DFT results

CaGa4PdRh2 (R-3m) by DFT-r2SCAN -> colour CIELAB (L*) 79, colour CIELAB (a*) 4, colour CIELAB (b*) 10, colour CIELAB (C*) 11
BaIn2Se4 (Fddd) by DFT-HSE06 -> calculated least direct gap 2.67 eV, calculated band gap with spin-orbit coupling 2.54 eV [experiment: band gap 2.62 eV (single crystal, 11 K, optical energy gap)]